Simulation summary

Task: estimate the r2SCAN result for Heusler TiFe2Sn [Fm-3m] (-2.4% biaxial strain in the (001) plane, other dimensions held).
Answer: avg. NN distance rNN 2.554 Å, shortest bond length from Ti to its first coordination sphere 2.554 Å and maximum first-shell Ti–neighbour separation r_max 2.554 Å

Q: What does PBE+U give for BaSr2Cr3O9 [P1]?
A: The calculated band gap on the k-point mesh, which may exceed the true gap (0 if below 0.1 eV) is 0.95 eV.

Task: estimate the PBEsol result for V2RuCoGe2 [Pmn2_1].
Answer: mean atomic volume 13.3 Å³/atom

Q: What does PBEsol give for CaPbZr2O6 [P4/mmm]?
A: The mean atomic volume is 14.0 Å³/atom.

Q: What does TPSS give for ScInAl2N4 [Aem2] (remark: doubtful: it includes the strain energy of another functional's geometry)?
A: The energy difference ΔE with respect to the I-4 ordered configuration is 5.205 meV per atom.

Q: What does PBE give for Ca2In2O5 [Pmm2] (remark: doubtful: it includes the strain energy of another functional's geometry)?
A: The energy difference ΔE with respect to the Ima2 phase is 47.39 meV per atom.

Q: What does GLLB-SC give for W2SSeTe2 [P3m1] (at 1 GPa)?
A: The hole effective mass (harmonic mean over directions) is 0.920 m0.

Q: What does PBE give for Ni2Ga2N [P4/mmm]?
A: The density of states within about 0.2 eV of the Fermi energy is 0.547 states/eV per atom.

Task: estimate the GW (G0W0@PBE) result for AsTaO4 [Cmmm] (started as Cmmm).
Answer: calculated direct gap Eg,dir 2.123 eV

Q: What does rVV10 give for MnBr2 [C2/m] (+1.6% (001) biaxial strain)?
A: The maximum atom-resolved spin moment is 4.397 μ_B, the elastic strain energy is 2.763 meV per atom and the average in-plane stress (σxx + σyy)/2 (tensile > 0) is 1.007 GPa.
In the lab, unstrained MnBr2 (CdI2 type, P-3m1) shows an ordered moment of 5 μB (for Mn).

Task: estimate the LDA result for Re2Al [I4/mmm].
Answer: density of states within about 0.2 eV of the Fermi energy 0.448 states/eV per atom and average vF 4.937 10⁵ m/s

Task: estimate the PBE result for CdS [R3m].
Answer: mean atomic volume 26.1 Å³/atom
When CdS (F-43m) is measured, the volume is 24.81 Å³/atom (diffraction).

Task: estimate the PBEsol result for ScAlO3 [R3c] (-3.6% [0001] uniaxial strain).
Answer: static relative permittivity 15.8

Task: estimate the PBE result for Ru3Ir2Co [P-3m1] (-0.75% [0001] uniaxial strain).
Answer: density of states within about 0.2 eV of the Fermi energy 1.062 states/eV per atom, electron spin polarization in an energy window around EF -7.40 % and maximum atom-resolved spin moment 1.244 μ_B

Task: estimate the PBEsol result for Ge3N4 [P31c] (-2.25% [1-100] uniaxial strain).
Answer: mean atomic volume 12.3 Å³/atom

Q: What does MACE-MPA-0 (machine-learned potential) give for La2FeZrS6 [Fm-3m] (remark: without LO-TO splitting)?
A: The highest optical phonon frequency at Γ is 424 cm^-1.